Formula & Space group & Case & expt. & Method & Result \\
\hline
rhombohedral Ni₅O₆ & No. 166 & double counting: following, bands: r2scan, kelvin: 600, wavelength: 633 & - & r2SCAN+DMFT at 600 K with no U on the anions & E_g from paramagnetic DMFT optics 2.1 eV; DMFT-calculated reflectivity R at λ = 633 nm 13 %; DMFT absorption coefficient at 633 nm 0.0 per μm; photon energy at α = 5 × 10⁴ cm⁻¹ for an insulator in DMFT 3.0 eV; solar absorptance α_s of the 200 nm insulating film (DMFT) 9 % \\
hexagonal Bi₄SrSi₃O₁₃ & No. 173 & - & - & hybrid DFT (HSE06) & calculated smallest direct gap 5.06 eV \\
sulvanite-type VCu₃Se₄ & - & temperature: 300, grain: 50 & thermal conductivity = 4.27 W/(m K) (295 K, laser flash), thermal conductivity = 7.07 W/(m K) (polycrystal, 99% dense, 323 K, less the electrons' part, laser flash with Dulong-Petit heat capacity) & Boltzmann equation in PET-MAD, on a structure that the potential relaxed and DFT didn't & fractional contribution of the wave-like channel to κ_ph at T = 300 K from the BTE using a machine-learning potential (MLP) 1.47 %; τ_4ph⁻¹/τ_tot⁻¹ for heat-carrying phonons at T = 300 K (machine-learned potential, Boltzmann equation) 12.2 %; Λ at κ_cum/κ_L = 0.5 (MLP-based phonon BTE, 300 K) 122.5 nm; a-axis lattice thermal conductivity at 300 K (BTE, machine-learned potential) 6.74 W m-1 K-1; κ_L along b at 300 K (BTE, MLIP) 6.74 W m-1 K-1; lattice thermal conductivity κ_L in the c direction at 300 K from the phonon BTE with a machine learning interatomic potential 6.74 W m-1 K-1 \\
orthorhombic Nb₈Ca₄Sr₂BaKO₂₄ & No. 47 & - & - & DFT (r2SCAN) & net magnetic moment μ 0.00 μB per atom \\